Simulation summary

Experiment gives unstrained PdF4 (Fdd2) a volume of 12.57 Å³/atom (diffraction). With optB88-vdW, we obtain for palladium(IV) fluoride in Fdd2 (+2.4% (001) biaxial strain) an atomic volume of 12.9 Å³/atom.
Experimentally, unstrained Pt3V (Pm-3m) has a volume of 14.49 Å³/atom (diffraction). With LAK, we obtain for Pt3V in Pm-3m (uniaxial strain ε = +2% along [111]) an atomic volume of 15.6 Å³/atom.
With r²SCAN, we obtain for BaMg2Sb2 in I4/mmm (remark: without LO-TO splitting) a maximum zone-center phonon frequency (no LO-TO splitting) of 268 cm⁻¹.
With HSEsol, we obtain for Ti2CuGe in P4/mmm (+1% biaxial strain in the (001) plane, other dimensions held) a computed band-gap energy of 0.00 eV.
With LDA, we obtain for SnOsNbLi in F-43m a VRH Poisson's ratio of 0.312, a vL (polycrystal) of 5.232 km/s, a polycrystalline shear wave velocity of 2.735 km/s and a Debye temperature derived from elastic moduli of 365.8 K.
Calculations on Zn2MgF6 in P-31m with PBEsol+D3(BJ) (remark: without LO-TO splitting) yield a maximum zone-center phonon frequency (no LO-TO splitting) of 483 cm⁻¹.
With r²SCAN, we obtain for AgBaSi3 in I4mm a computed band-gap energy of 0.00 eV.
Calculations on RuCuNiPt in Pmmm with PET-OMat-S (machine-learned potential) yield a Γ-point frequency of the computational cell's topmost phonon branch of 262.5 cm⁻¹.
Calculations on VNb2N3 in Cm with r²SCAN yield an average DOS within approximately ±0.2 eV of the Fermi level of 0.123 states/eV per atom.
Calculations on Ba2PdSe in R-3m with PET-OMat-S (machine-learned potential) yield a K0 of 30 GPa.
Calculations on RbLaIn2Br6 in R3 with HSEsol yield a computed band-gap energy of 3.92 eV.
With r²SCAN, we obtain for In2AlBAs4 in Amm2 (at 3 GPa) a lowest zone-center optical phonon frequency (negative if imaginary) of 44.15 cm⁻¹.
With r²SCAN, we obtain for Ba2ScO3F in P4/nmm (-1.6% uniaxial strain along [001]) a lowest zone-center optical phonon frequency (negative if imaginary) of 44.51 cm⁻¹.
With r²SCAN, we obtain for CuHg2AlSe4 in I-42m (remark: without LO-TO splitting) a maximum zone-center phonon frequency (no LO-TO splitting) of 335 cm⁻¹.
Calculations on ZrHfSi2O8 in I-4 with HSEsol yield a computed band-gap energy of 6.02 eV.
With MVS, we obtain for Al2GaPSb2 in P3m1 a harmonic average of the effective mass of holes over crystal directions of 0.252 m₀.
Calculations on BaAl2B2O7 in R32 with PBEsol yield a heat of formation of -2.87 eV atom⁻¹.
Calculations on Al3PAs2 in Pmm2 with N12 yield an atomic volume of 21.4 Å³/atom.
Calculations on KInH2F4 in I422 with HSE06 yield a computed band-gap energy of 4.58 eV.
Calculations on Al6ZrSc2 in P6/mmm with PET-OMat-S (machine-learned potential) (remark: without LO-TO splitting) yield a maximum zone-center phonon frequency (no LO-TO splitting) of 395 cm⁻¹.
Calculations on NbTaSrBa3S9 in P3m1 with PBEsol yield an effective mass of electrons of 0.30 m₀.
With r²SCAN, we obtain for Li2GeSe3 in Imm2 (+2% (001) biaxial strain, out-of-plane dimension fixed) a strain energy per atom of 4.259 meV per atom and a mean in-plane stress (negative in compression) of 1.386 GPa.
Calculations on MgLiP in R-3m with PBEsol yield an atomic volume of 17.9 Å³/atom.
Calculations on MoWNb2 in Cmm2 with r²SCAN yield an electron-phonon mass enhancement parameter λ of 0.368 and an average distance an electron travels between collisions at room temperature of 10.70 nm.